PtZrSSe$_3$ [Cm, No. 8] by rev-vdW-DF2 => calculated min. direct gap 0.987 eV
ScGe$_3$O$_6$H$_3$ [R3m, No. 160], 1.5 GPa by DFT (PBEsol) => calculated min. direct gap 2.084 eV
LiYBr4 [P2/m] by DFT-LDA => calculated min. direct gap 2.942 eV
Ta$_2$LuYO$_8$ [I$\bar{4}$, No. 82] by PBE0 => calculated min. direct gap 7.001 eV
AlKSe$_2$ [I$\bar{4}$2d, No. 122], 6 GPa by mTASK => calculated min. direct gap 4.941 eV
In$_2$ZnGeO$_6$ [R3, No. 146] by MN15 => calculated min. direct gap 5.350 eV
Zn$_2$MgCl$_6$ [C2/m, No. 12] by HSE06 hybrid DFT => calculated min. direct gap 6.077 eV
ZrSeTe [I2$_1$2$_1$2$_1$, No. 24] by evGW0@r2SCAN => calculated min. direct gap 2.688 eV
InAlAs2 [P3m1], on the lattice of InAlP2 by DFT (PBEsol) => calculated min. direct gap 0.926 eV
WRb$_2$ClI$_2$Br$_3$ [Fmm2, No. 42], [100] axis strained uniaxially by +0.5% by HSE06 hybrid DFT (remark: doubtful) => calculated min. direct gap 0.290 eV
half-Heusler NiScSb [F$\bar{4}$3m, No. 216] by WC => calculated min. direct gap 1.274 eV
BaZrO3 [I4/mcm] by r2SCAN0 => calculated min. direct gap 5.870 eV; vs expt.: BaZrO3 (cubic perovskite, Pm-3m): smallest direct gap 5.3 eV (Gamma-Gamma)
In2Ge2O5 [P-3m1] by HSE06 hybrid DFT => calculated min. direct gap 1.204 eV, median energy of optical transitions 5.348 eV
C$_2$H$_7$ClN$_4$O$_4$Se [P$\bar{1}$, No. 2] by HSE06+D3 => calculated min. direct gap 4.022 eV
LuY$_2$La$_3$O$_9$ [P3m1, No. 156] by HSE12s => calculated min. direct gap 5.338 eV
GaCd$_2$AgSe$_4$ [Cm, No. 8], +1% equibiaxial strain in (010) by r2SCANh => calculated min. direct gap 0.590 eV; vs expt.: unstrained GaCd2AgSe4 (Pmn21): band gap 1.7 eV (293 K, optical absorption edge)
C$_5$Cl$_3$MnO$_5$Sn [P2$_1$/c, No. 14] by HSE06 hybrid DFT => calculated min. direct gap 4.693 eV
CuAuRb$_2$Te$_2$ [C2/m, No. 12] by r2SCAN meta-GGA => calculated min. direct gap 1.717 eV
Na$_2$SiSe$_3$ [Cmc2$_1$, No. 36], -0.5% equibiaxial strain in (001) by HSE06 hybrid DFT => calculated min. direct gap 3.439 eV, directionally averaged hole effective mass (harmonic mean) 1.001 m_0, strain energy per atom 0.410 meV per atom, half-trace of the in-plane stress tensor (compression negative) -0.306 GPa
Cd$_2$Cu$_4$SiGeS$_8$ [Amm2, No. 38], keeping the Cu$_4$Zn$_2$SiGeS$_8$ lattice by r2SCAN meta-GGA => calculated min. direct gap 1.339 eV
PbHfO$_4$ [Cmmm, No. 65] by DD-PBE0 => calculated min. direct gap 2.693 eV
BaKP [F$\bar{4}$3m, No. 216] by QSGW => calculated min. direct gap 2.566 eV
Cd$_5$BeS$_4$Te$_2$ [P3m1, No. 156] by PBEsol0 => calculated min. direct gap 1.243 eV
C2H16B9N [P21] by PBEsol+D3(BJ) => calculated min. direct gap 3.565 eV